DFT results

## Ca2CrNbO6 (P21/c), neutral niobium on the calcium site, periodic cell with 40 atoms
PBEsol results
remark: not the ground state
total magnetization of the cell: 11 μB
largest local spin magnetic moment μ_spin: 2.338 μB

## Sc4TiIn5 (101) surface (P4/mmm), 9.3 Å thick film
PBEsol results
E_surf: 1.44 J m-2

## TaW2SnS8, P substituting for S (next to 3 W) in a sheet, 1 in 32
r2SCAN results
substitution energy: 1.59 eV

## WSTe (001) surface (F-43m), 10.2 Å thick film
PBEsol results
work function φ: 4.81 eV

## c-BAs (110) surface, 22.0 Å thick film
LAK results
VBM depth below vacuum: 5.34 eV

## MnSe (P4/nmm), indium substituting for manganese, substitution level 1/16
rVV10 results
electronic density of states near the Fermi level (within about 0.4 eV): 0.517 states/eV per atom
spin polarization P close to the Fermi level: -13.53 %
total magnetization of the cell: 5.101 μB
largest local spin magnetic moment μ_spin: 3.727 μB

## MgCd2S3 (P3m1), N substituting for S (site 1 of 6), 1 in 18
r2SCAN results
remark: doubtful: the moment doesn't fit the electron count, so bands are partly filled on this k-mesh
total magnetization of the cell: 0.749 μB
largest local spin magnetic moment μ_spin: 0.239 μB

## RbK2P (Fm-3m), arsenic substituting for phosphorus, substitution level 1/8
PBEsol+D3(BJ) results
substitution energy: -0.36 eV

## tetragonal SrTiO3, lanthanum substituting for strontium, substitution level 1/8
HSE06 results
calculated largest spacing between adjacent energy levels near the Fermi level: 3.372 eV
calculated E_LUMO − E_HOMO: 0.000 eV
observed: undoped SrTiO3 (I4/mcm): band gap = 3.2 eV (single crystal, 4.2 K, spectroscopic ellipsometry)

## ordered NbTe0.5Se2.5 (Pm)
TM results
remark: doubtful: it includes the strain energy of another functional's geometry
E_f: -0.65 eV/atom

## Nb4AlC2P (P-6m2), silicon substituting for aluminum, substitution level 1/4
HSEsol results
remark: doubtful: the cell isn't fully relaxed
electronic density of states near the Fermi level (within about 0.4 eV): 0.298 states/eV per atom

## Na2PbCdCl6 (R3), neutral vacancy on the sodium sublattice (site 1 of 2), periodic cell with 30 atoms
r2SCAN results
total magnetization of the cell: 0.986 μB
largest local spin magnetic moment μ_spin: 0.159 μB

## Al2WO6 (P42/mnm), V substituting for W, 1 in 4
r2SCAN results
remark: doubtful
total magnetization of the cell: 0.393 μB
largest local spin magnetic moment μ_spin: 0.096 μB

## MnTe (F-43m)
r2SCAN results
G_VRH: 12.55 GPa
Hill-averaged Young's modulus: 34.29 GPa
elastic constant C11: 52.94 GPa
elastic constant C12: 37.45 GPa
elastic constant C44: 17.35 GPa
largest local spin magnetic moment μ_spin: 4.642 μB
observed: MnTe (F-43m): Young's modulus = 34 GPa (film, nanoindentation on the), C11 = 50 GPa (film, Brillouin light scattering), C12 = 31 GPa (film, Brillouin light scattering), C44 = 14.7 GPa (film, Brillouin light scattering); MnTe (NiAs type, P63/mmc): ordered moment = 5 μB (for Mn)

## SrCuPtGe2 (I-4m2), Bi substituting for Ge, 1 in 10
HSE06 results
substitution energy: -0.09 eV

## Y3Mn2Ge7 (P2/m)
LDA results
electronic density of states near the Fermi level (within about 0.4 eV): 0.580 states/eV per atom

## La8Sb2Se5S (Fmmm), close pair
HSE06 results
electronic density of states near the Fermi level (within about 0.4 eV): 0.455 states/eV per atom

## SrPO3F (001) surface (P21/c), 10.3 Å thick film
SevenNet-0 (machine-learned potential) results
E_surf: 0.28 J m-2

## BaIrRhSi2 (100) surface (I-4m2), 6.1 Å thick film
PBEsol results
calculated energy band gap: 0.00 eV

## Co2PdNi (P-6m2)
PBEsol results
polycrystalline shear wave velocity: 2.986 km/s
Debye temperature from elastic wave velocities: 439.3 K

## Co2Ni2Ge3Si5 (Cm)
r2SCAN results
E_f: -0.25 eV/atom

## ordered SrS0.25Se0.75 (P2/c), neutral vacancy on the strontium sublattice (next to 2 S and 4 Se), periodic cell with 32 atoms
DD-PBE0 results
remark: doubtful
total magnetization of the cell: 0.500 μB
largest local spin magnetic moment μ_spin: 0.205 μB

## InSiS3 (C2/m), nanosheet, 2-layer-thick film
mTASK results
hole effective mass (harmonic mean over directions): 0.930 m_e

## NbMoRu6 (P4/mmm)
PBEsol results
electronic density of states near the Fermi level (within about 0.4 eV): 1.027 states/eV per atom

## Ti2C (I41/amd), boron substituting for carbon, substitution level 1/8
PBEsol results
electronic density of states near the Fermi level (within about 0.4 eV): 0.564 states/eV per atom

## Zr2TaS6 (C2/m), nanosheet, 1 layer thick
TM results
electronic density of states near the Fermi level (within about 0.2 eV): 0.354 states/eV per atom

## Cu2SiS3 (010) surface (Fdd2), 5.5 Å thick film
HSE06 results
VBM depth below vacuum: 6.06 eV

## IrRh3, (111)-oriented slab, approx. thickness 11 Å, Sb instead of the outermost Ir
r2SCAN results
calculated energy band gap: 0.00 eV

## kesterite Cu2ZnGeS4 (I-4), Pt substituting for Zn, 1 in 5
PBEsol results
calculated largest spacing between adjacent energy levels near the Fermi level: 0.205 eV
calculated E_LUMO − E_HOMO: 0.000 eV
observed: undoped Cu2ZnGeS4 (kesterite, I-4): band gap = 1.85 eV (direct)

## WMo3Se7Te (Pm), neutral hydrogen interstitial, periodic cell with 24 atoms
r2SCAN+D3(BJ) results
largest displacement of a host atom: 0.075 Å

## Ta2AgAl3 (10-10) surface (P63/mmc), 13.4 Å thick film
r2SCAN results
work function φ: 4.27 eV

## HfTi2N2 (Immm), (010) surface, 8.2 Å film
HSE12s+SOC results
remark: doubtful: it includes the strain energy of another functional's geometry
E_surf: 2.02 J m-2